* Ti2NbSi2 (P4/mbm), +3% uniaxial strain along [110], other dimensions held: HSE12s+SOC computed band gap 0.0 eV
* Au2 Sb1 Tl1 (Pm, monoclinic): DFT-PBEsol density of states within about 0.2 eV of the Fermi level 0.363 states/eV per atom, shear modulus (Hill average) 17.02 GPa, Young's modulus (Hill average) 47.79 GPa, Poisson's ratio (Hill average) 0.404, longitudinal speed of sound in a polycrystal 2.807 km/s, transverse speed of sound in a polycrystal 1.125 km/s
* LiAuAs2 (C2/m): SevenNet-0 (machine-learned potential) (remark: without LO-TO splitting) top optical phonon 301 cm⁻¹
* LiAuP2 (C2/m): DFT (LDA) (remark: doubtful: the gap is so narrow that the bands may be crossed or inverted) computed band gap 0.1 eV
* C1 Si5 (Imm2, orthorhombic), at 1.5 GPa: DFT (r2SCAN) density of states within about 0.2 eV of the Fermi level 0.048 states/eV per atom
* Sn3SiGe4 (Pmm2), at 1.5 GPa: DFT (LDA) density of states within about 0.2 eV of the Fermi level 0.083 states/eV per atom
* ordered In0.5Ga0.5P (P3m1, trigonal), -0.75% uniaxial strain along [1-100]: DFT-PBEsol volume 23 Å³ per atom
* As2 Bi1 Y3 (P-3m1, trigonal), +1.6% biaxial strain in the (0001) plane, other dimensions held: DFT-PBEsol lowest optical phonon at the zone centre (negative if imaginary) 80.35 cm⁻¹
* S5 Se1 Ti3 (P31m, trigonal): r2SCAN+D3(BJ) volume 20 Å³ per atom
* hexagonal-diamond germanium, +1.5% shear strain between [0001] and [11-20]: DFT (r2SCAN) (remark: doubtful: the gap is so narrow that the bands may be crossed or inverted) computed smallest direct gap 0.082 eV
* Sb2 Te1 Zn1 (R3m, rhombohedral): PET-OMAD-S+D3(BJ) (machine-learned potential) bulk modulus 43 GPa
* Ta2W2Ag (I4/mmm), on the lattice of Ta2W2Ru: vdW-DF2 density of states within about 0.2 eV of the Fermi level 0.890 states/eV per atom
* α-tungsten hexachloride, at 4 GPa: DFT (LDA) volume 20 Å³ per atom [measured: WCl6 (R-3) at ambient pressure: volume 25.50 Å³/atom (diffraction)]
* Ir1 Pt10 Rh1 (I4/mmm, tetragonal), at 4.5 GPa: HSEsol density of states within about 0.4 eV of the Fermi level 1.068 states/eV per atom
* TaZr2CN2 (I4mm): optB88-vdW (remark: doubtful: it includes the strain energy of another functional's geometry) energy of formation -1.4 eV per atom
* C2 La2 Ni1 (I4/mmm, tetragonal): HSE12 lowest optical phonon at the zone centre (negative if imaginary) 80.49 cm⁻¹